Computed values

RPBE against the same mixture predicts that Heusler Fe2TiSi (compare: mixture) has a RPBE formation energy with respect to the mixture of competing phases of -112 meV/atom.
r2SCAN meta-GGA predicts that Pd2InGa (space group P21) has a crystallographic density Dx of 10.06 g cm⁻³, an energy of cohesion of 3.94 eV per atom and a DOS at the Fermi level of 0.288 per eV per atom.
DFT (PBE) predicts that Na5BrCl4 (space group I4/m) has a mean atomic volume of 24.0 Å3/atom.
DFT (PBE) gives Cr2PtAu (space group Cmmm) a mean atomic volume of 15.1 Å3/atom.
Experiment gives ScVO4 (I41/amd) an optical gap of 3.49 eV (77 K, lowest band of the luminescence excitation spectrum). r2SCAN+U predicts that ScVO4 (space group Cmcm) has a calculated band gap of 3.48 eV.
r2SCAN+U predicts that LuMgV2O6 (space group P21) (remark: the magnetic order is undecided) has a net spin moment of 0.30 μ_B/atom.
PBEsol+U+V (U and V by linear response) predicts that Na2RuTaO6 (space group P21/c) (element: Ru) has a largest magnetic moment on any atom calculated with PBEsol+U+V of 1.49 μB.
HSE06 hybrid DFT gives TlLuOS (space group P-3m1) a calculated smallest direct gap of 2.86 eV.
r2SCAN meta-GGA predicts that GdLuSc2Al4 (space group Pmmm) has a crystallographic density Dx of 5.27 g cm⁻³, an energy relative to the most stable decomposition products of 33 meV/atom, an energy of cohesion of 4.28 eV per atom and a DOS at the Fermi level of 0.36 per eV per atom.
an optimally tuned hybrid (PBE-based) predicts that tetragonal BiOI (space group P4/nmm) has a tuned short-range exact-exchange mixing parameter of 34.7 % and a spread of the Wannier function used for tuning of 3.27 Å².
HSE06 hybrid DFT predicts that PdSeCl (space group C2/m) has a calculated smallest direct gap of 2.45 eV.
r2SCAN+rVV10 gives BaHgTe2 (space group C2/m) a net spin moment of 0.00 μ_B/atom.
vdW-DF-cx gives TlOsO3 (space group R-3) a mean atomic volume of 16.3 Å3/atom.
r2SCAN meta-GGA predicts that Na2Sr2NCl3 (space group R-3m) has a net spin moment of 0.00 μ_B/atom.
r2SCAN+D4 gives Si6I7Br7 (space group P1) a crystallographic density Dx of 3.57 g cm⁻³ and an energy relative to the most stable decomposition products of 24 meV/atom.
HSE06 hybrid DFT gives Sr2Ge3O8 (space group P-1) a mean atomic volume of 13.0 Å3/atom.